When wurtzite AlN [P63mc] (uniaxially strained by +2.4% along [11-20]) is calculated with GGA-PBE, the strain energy Es is 5.751 meV/atom and the tension-positive uniaxial stress is 7.218 GPa.

When Hf2ZrTiO8 [P-42m] (+0.75% biaxial strain in the (001) plane) is calculated with GGA-PBEsol, the a is 5.075 Å, the length of lattice vector c is 5.016 Å, the crystal density is 8.021 g/cm^3, the mean nearest-neighbour distance is 1.992 Å, the minimum first-shell coordination distance d_min of Zr is 2.083 Å and the first-shell Zr bond distance (max.) is 2.348 Å.

When VNbSe4 [Cmmm] ((001) biaxial strain, ε = -2%) is calculated with LDA, the density of states N(E) averaged over approximately EF ± 0.2 eV is 0.783 states/eV per atom and the maximum atom-resolved spin moment is 0.000 μ_B.

When CaZn2N2 [P-3m1] is calculated with HSE06+D3(BJ), the calculated Eg is 1.74 eV. In the lab, it shows a band gap of 1.9 eV (crystalline CaZn2N2, powder, 300 K, optical absorption).

When NiMnP [P-62m] is calculated with GGA-PBE (remark: doubtful: it includes the strain energy of another functional's geometry), the formation enthalpy is -0.56 eV per atom.

We ran GGA-PBEsol on zinc-blende CuCl [F-43m] (+1% uniaxial strain along [001]) and found that its strain energy Es is 0.102 meV/atom and its tension-positive uniaxial stress is 0.177 GPa.

When In2PAs [R-3m] is calculated with PET-OMat-S (machine-learned potential) (remark: without LO-TO splitting), the ω_max(Γ) is 180 cm^-1.

When Mo3Ru3P2 [Pm] is calculated with GGA-PBEsol, the density of states N(E) averaged over approximately EF ± 0.2 eV is 0.736 states/eV per atom.

When LiLaVAs2 [Pmmm] is calculated with PET-OMat-S (machine-learned potential), the Hill shear modulus is 44.01 GPa, the Hill-averaged Young's modulus is 108.9 GPa, the Poisson's ratio νH in the Hill approximation is 0.237, the longitudinal wave velocity of the polycrystalline aggregate is 4.689 km/s, the speed of sound (shear waves, polycrystal) is 2.752 km/s and the elastic-constant Debye temperature TD is 335.7 K.

When Mg3PAs [Pmm2] (+3% biaxial strain in the (010) plane) is calculated with GGA-PBEsol (remark: doubtful), the static εr is 14.5.

When tetradymite-type Sb2SeTe2 ((0001) biaxial strain, ε = -1.6%) is calculated with PBE+D3(BJ), the calculated Eg is 0.00 eV. When unstrained Sb2SeTe2 (R-3m) is measured, the band gap is 0.34 eV (296 K, optical transmission).

We ran LDA on AlB3N4 [Imm2] and found that its V/N is 10.0 Å³/atom.

When Sr2IrVO6 [I4/m] is calculated with PET-OMat-S (machine-learned potential), the V/N is 12.2 Å³/atom.

When WC [P63mc] (on the lattice of WN) is calculated with r²SCAN, the Fermi velocity averaged over the Fermi surface is 3.936 10⁵ m/s.

When InBNP [P-6m2] is calculated with PBE+D3(BJ), the crystal density is 4.163 g/cm^3, the mean nearest-neighbour distance is 1.970 Å, the a is 3.413 Å, the length of lattice vector c is 6.748 Å and the average of the 3 shortest interatomic distances from the In site is 1.970 Å.

We ran GGA-PBEsol on a 2D slab of MnBr2 (+1% in-plane biaxial strain) and found that its maximum atom-resolved spin moment is 4.307 μ_B, its strain energy Es is 0.979 meV/atom and its average in-plane stress (tensile positive) is 0.423 N/m.

When Hg4SnSe5 [I4/mmm] is calculated with MS2 (remark: doubtful: it includes the strain energy of another functional's geometry), the formation enthalpy is -0.15 eV per atom.

We ran GGA-PBE on a 2D slab of W2VS4Se2 (remark: doubtful) and found that its work function is 5.33 eV.

When CuBiNH [R3m] is calculated with LDA, the formation enthalpy is 0.64 eV per atom.

We ran SevenNet-l3i5 (machine-learned potential) on NiCdIn8 [C222] (remark: without LO-TO splitting) and found that its ω_max(Γ) is 154 cm^-1.

We ran GGA-PBEsol on SnGeSi2O8 [Pm] and found that its V/N is 9.3 Å³/atom.

When K4CdAs2 [R-3m] is calculated with GGA-PBEsol, the calculated direct band gap is 0.738 eV.

We ran MACE-MPA-0 (machine-learned potential) on InAlO3 [R-3c] and found that its stiffness matrix element C44 is 77.74 GPa, its Poisson's ratio νH in the Hill approximation is 0.371, its longitudinal wave velocity of the polycrystalline aggregate is 6.276 km/s, its speed of sound (shear waves, polycrystal) is 2.844 km/s and its elastic-constant Debye temperature TD is 439.4 K.

When KSnAs [P63/mmc] is calculated with LDA, the calculated Eg is 0.00 eV. As measured, KSnAs (P63mc) has a band gap of 0.65 eV (powder, diffuse reflectance).

When ScBN2 [R3m] is calculated with rSCAN, the me* is 1.40 m_e.

We ran CHGNet 0.3.0 (machine-learned potential) on Cu [Fm-3m] and found that its bulk modulus B0 is 171 GPa. In experiments on it, the bulk modulus is 140 GPa (fcc).

When LaAgO2 [R-3m] (uniaxially strained by +2% along [0001]) is calculated with GGA-PBEsol, the strain energy Es is 3.423 meV/atom and the tension-positive uniaxial stress is 2.968 GPa.

When Y2AuCuSb4 [P-4m2] (+3% biaxial strain in the (001) plane) is calculated with GGA-PBEsol, the density of states N(E) averaged over approximately EF ± 0.2 eV is 0.327 states/eV per atom, the strain energy Es is 12.74 meV/atom and the average in-plane stress (σxx + σyy)/2 (tensile > 0) is 3.055 GPa.

When cinnabar-phase CdTe is calculated with GGA-PBEsol, the V/N is 30.4 Å³/atom. Experimentally, CdTe (F-43m) has a volume of 34.01 Å³/atom (diffraction).

When AgAlAs2P2 [C2] (pressure: 1.5 GPa) is calculated with GGA-PBEsol (remark: doubtful), the static εr is 18.7.

When GaAl3O6 [Cm] is calculated with LDA, the me* is 0.38 m_e.

When L12 CuNi3 is calculated with GGA-PBEsol, the V/N is 10.6 Å³/atom.